{"compound": "FrCdAs", "space_group": "P-6m2", "method": "PET-MAD-S 1.6 (machine-learned potential)", "polycrystalline shear modulus in the Voigt-Reuss-Hill approximation [GPa]": 13.91, "modulus of elasticity (Hill average) [GPa]": 35.57, "elastic stiffness constant C11 [GPa]": 59.33, "elastic stiffness constant C12 [GPa]": 23.90, "elastic stiffness constant C13 [GPa]": 10.60, "elastic stiffness constant C33 [GPa]": 40.59}
{"compound": "B27 TiSi", "measured": "a = 6.55, b = 3.64, c = 4.99 Å (published cell of synthetic TiSi, on the paper's own axes), density 4.21 g/cm³ (X-ray)", "method": "r²SCAN", "a-axis lattice constant [Å]": 6.507, "cell parameter along the b axis [Å]": 3.635, "length of lattice vector c [Å]": 4.992, "theoretical density [g/cm3]": 4.273, "mean nearest-neighbor separation [Å]": 2.477, "avg. distance from Ti to its 7 NNs [Å]": 2.620}
{"compound": "tetragonal VZn₂S₄", "space_group": "I4̄", "method": "r²SCAN", "589 nm reflectivity [%]": 21.65, "refractive index n (λ = 589 nm)": 2.603, "k (589 nm)": 0.553, "refractive index n (λ = 193 nm)": 2.007, "k (193 nm)": 1.048}
{"compound": "MnCdSe2", "space_group": "P-6m2", "system": "2 + 2 superlattice", "method": "MACE-MPA-0 (machine-learned potential)", "remark": "not the ground state", "B0 [GPa]": 61}
{"compound": "tetragonal SnHgBa₂", "space_group": "P4/mmm", "method": "AM05", "density of states within about 0.4 eV of the Fermi energy [states/eV per atom]": 0.666}
{"compound": "Zr4CoRh", "space_group": "P4/mmm", "system": "1 + 1 superlattice", "method": "SOGGA", "net magnetic moment μ [Bohr magnetons per atom]": 0.10}
{"compound": "PbSeS", "space_group": "P4/nbm", "system": "2 + 2 superlattice", "method": "HSE", "calculated electronic band gap [eV]": 0.36}
{"compound": "Rb2Zn2AsP", "space_group": "P-6m2", "system": "1 + 1 superlattice", "method": "LDA", "max. Γ phonon freq. (computed cell) [cm⁻¹]": 300.8}
{"compound": "B1 YN", "measured": "volume 14.50 Å³/atom (diffraction)", "method": "PET-OMat-S (machine-learned potential)", "atomic volume [A^3/atom]": 14.7}
{"compound": "tetragonal ZnBaSbF", "space_group": "P4/nmm", "method": "PET-MAD-S 1.6 (machine-learned potential)", "heat of formation [eV atom⁻¹]": -2.04}
{"compound": "HfZrB4", "space_group": "P6/mmm", "system": "1 + 1 superlattice", "measured": "HfZrB4 (alloy, P6/mmm): Young's modulus 528.2 GPa (98% dense, micro-indentation)", "method": "r²SCAN", "density of states within about 0.4 eV of the Fermi energy [states/eV per atom]": 0.097, "polycrystalline shear modulus in the Voigt-Reuss-Hill approximation [GPa]": 246.1, "modulus of elasticity (Hill average) [GPa]": 555.6, "elastic stiffness constant C11 [GPa]": 600.1, "elastic stiffness constant C12 [GPa]": 59.07, "elastic stiffness constant C13 [GPa]": 120.6}
{"compound": "Te₂As₂S", "system": "two-dimensional crystal, 2L, parallel, top-layer Te over bottom-layer S", "method": "PET-MAD-S 1.6+D3(BJ) (machine-learned potential)", "binding energy per unit area between the two layers [J/m2]": 0.345}
{"compound": "LaRuIrAsSi", "space_group": "P4mm", "system": "1 + 1 superlattice", "method": "HSE", "remark": "doubtful: it includes the strain energy of another functional's geometry", "heat of formation [eV atom⁻¹]": -1.05}
{"compound": "monoclinic Y₂SrSe₄", "space_group": "P2/m", "method": "GGA-PBEsol", "average electron effective mass [m₀]": 0.40}
{"compound": "Bi2VSbO8", "space_group": "P2/c", "system": "2 + 2 superlattice", "method": "TM", "heat of formation [eV atom⁻¹]": -1.76}
{"compound": "TiNbMoRu4Ag", "space_group": "P4/mmm", "system": "1 + 1 superlattice", "method": "rSCAN", "remark": "doubtful: it includes the strain energy of another functional's geometry", "heat of formation [eV atom⁻¹]": -0.12}
{"compound": "tetragonal Cd₅Ag", "space_group": "P4/mmm", "method": "r²SCAN", "density of states within about 0.4 eV of the Fermi energy [states/eV per atom]": 0.344}
{"compound": "HfTiNb4", "space_group": "C2/m", "system": "2 + 2 superlattice", "method": "BEEF-vdW", "calculated electronic band gap [eV]": 0.00}
{"compound": "cubic GaIn₃Pd₂", "space_group": "Pn3̄m", "method": "mBEEF", "remark": "doubtful", "density of states within about 0.4 eV of the Fermi energy [states/eV per atom]": 0.327}
{"compound": "tetragonal CdMgTeSe", "space_group": "P4mm", "system": "superlattice with 2/2 periodicity", "method": "PET-OMAD-S (machine-learned potential)", "atomic volume [A^3/atom]": 24.1}
{"compound": "hexagonal Nb₂PB", "space_group": "P6₃/mmc", "method": "rSCAN", "density of states within about 0.4 eV of the Fermi energy [states/eV per atom]": 0.260}
{"compound": "GaInSSe₂", "system": "two-dimensional crystal, 180°-twisted bilayer, Se-on-In stacking", "method": "r2SCAN+D3(BJ)", "binding energy per unit area between the two layers [J/m2]": 0.276}
{"compound": "La2NiCuAs2", "space_group": "P-6m2", "method": "SevenNet-l3i5 (machine-learned potential)", "atomic volume [A^3/atom]": 21.2}
{"compound": "orthorhombic Cu₂Ba₂AsSb", "space_group": "Pmma", "method": "r²SCAN", "theoretical density [g/cm3]": 6.081, "mean nearest-neighbor separation [Å]": 2.834, "a-axis lattice constant [Å]": 9.451, "cell parameter along the b axis [Å]": 4.465, "length of lattice vector c [Å]": 7.746, "avg. distance from Ba to its 12 NNs [Å]": 3.499}
{"compound": "beta-Co", "measured": "magnetic anisotropy constant -0.12 MJ/m³ (fcc); Co (cubic close-packed (fcc), nanocrystalline, Fm-3m): ordered moment 1.8 μB (film, 21.6 nm, for Co, 300 K, SQUID magnetometry)", "method": "GGA-PBEsol", "density of states within about 0.4 eV of the Fermi energy [states/eV per atom]": 1.136, "degree of spin polarisation around EF [%]": -62.59, "highest spin magnetic moment among all atomic sites [Bohr magnetons]": 1.630, "magnetocrystalline anisotropy K per atom (K > 0 for an easy axis) [meV per atom]": 0.000, "MAE per unit volume (positive for easy-axis anisotropy) [MJ/m³]": 0.000, "orbital moment of the most magnetic element [Bohr magnetons]": 0.068}
{"compound": "orthorhombic BiSnNi₄Sb₂", "space_group": "Pmm2", "system": "superlattice with 1/1 periodicity", "method": "MVS", "calculated electronic band gap [eV]": 0.00}
{"compound": "monoclinic AlCoFe₂Sc₂", "space_group": "C2/m", "method": "r²SCAN", "net magnetic moment μ [Bohr magnetons per atom]": 0.65}
{"compound": "orthorhombic SnMgO₃", "space_group": "Cmcm", "method": "r²SCAN", "remark": "doubtful", "hole effective mass (harmonic mean over directions) [m₀]": 2.163}
{"compound": "SrMgPF", "space_group": "P4/nmm", "method": "mBEEF", "strong-absorption onset (α = 10 μm⁻¹) [eV]": 3.803, "589 nm reflectivity [%]": 17.56, "refractive index n (λ = 589 nm)": 2.443, "k (589 nm)": 0.000, "refractive index n (λ = 193 nm)": 1.280, "k (193 nm)": 2.380}
{"compound": "Fe4Co2SiGe", "space_group": "Pmn21", "system": "2 + 2 superlattice", "method": "GGA-PBEsol", "calculated electronic band gap [eV]": 0.00}
{"compound": "orthorhombic Au₃Mg", "space_group": "Pmmn", "method": "r²SCAN", "theoretical density [g/cm3]": 14.75, "mean nearest-neighbor separation [Å]": 2.871, "a-axis lattice constant [Å]": 4.773, "cell parameter along the b axis [Å]": 5.747, "length of lattice vector c [Å]": 5.050, "avg. distance from Au to its 12 NNs [Å]": 2.905}
{"compound": "LaRh2Si2N", "space_group": "I4/mmm", "method": "r²SCAN", "heat of formation [eV atom⁻¹]": -1.28}